First-principles data

Experiment gives NbSe2 (P63/mmc) a volume of 21.44 Å³/atom (diffraction). Calculations on 2H-NbSe2 (space group P63/mmc) with r2SCAN+rVV10 yield an average volume per atom of 22.6 Å^3/atom.
With r2SCAN meta-GGA, we obtain for BaSr2F6 (space group I4/mmm) an average volume per atom of 17.4 Å^3/atom.
Calculations on cubic lead scandium tantalate with r2SCAN meta-GGA yield an average volume per atom of 13.4 Å^3/atom.
Calculations on RbAuBr2Cl2 (space group C2/c) with r2SCAN+rVV10 yield an average volume per atom of 29.8 Å^3/atom.
When Sr2CuO2Br (R-3m) is measured, the volume is 22.21 Å³/atom (diffraction). With r2SCAN meta-GGA, we obtain for Sr2CuO2Br (space group R-3m) an average volume per atom of 22.3 Å^3/atom.
With r2SCAN+rVV10, we obtain for Mo3Te2Se4 (space group P-6m2) an average volume per atom of 22.9 Å^3/atom.
Calculations on W2MoS6 (space group P3m1) with r2SCAN+rVV10 yield an average volume per atom of 18.7 Å^3/atom.
As measured, LaNb7O19 (P321) has a volume of 12.58 Å³/atom (diffraction). With r2SCAN meta-GGA, we obtain for LaNb7O19 (space group P321) an average volume per atom of 12.6 Å^3/atom.
Calculations on TmCrO3 (space group Pnma) with r2SCAN+U yield an average volume per atom of 10.6 Å^3/atom.
When YSnF7 (P21) is measured, the volume is 14.43 Å³/atom (293 K, diffraction). Calculations on YSnF7 (space group P21/c) with r2SCAN meta-GGA yield an average volume per atom of 14.5 Å^3/atom.
Measurements on BaTe (Fm-3m) find a volume of 42.62 Å³/atom (diffraction). With r2SCAN+rVV10, we obtain for barium telluride (BaTe) (space group Pm-3m) an average volume per atom of 37.3 Å^3/atom.
With r2SCAN meta-GGA, we obtain for Pr2O2(CN2) (space group P-3m1) an average volume per atom of 16.2 Å^3/atom.
With r2SCAN meta-GGA, we obtain for Cu2MgSiTeSe3 (space group Cm) an average volume per atom of 23.3 Å^3/atom.
When Co3Sn2S2 (R-3m) is measured, the volume is 15.54 Å³/atom (diffraction). With r2SCAN meta-GGA, we obtain for Co3Sn2S2 (space group R-3m) an average volume per atom of 15.4 Å^3/atom.
Experimentally, Na2CuP (Cmcm) has a volume of 20.05 Å³/atom (diffraction). With r2SCAN meta-GGA, we obtain for Na2CuP (space group Cmcm) an average volume per atom of 19.4 Å^3/atom.
With r2SCAN meta-GGA, we obtain for NaSr3SbO6 (space group R-3c) an average volume per atom of 14.5 Å^3/atom.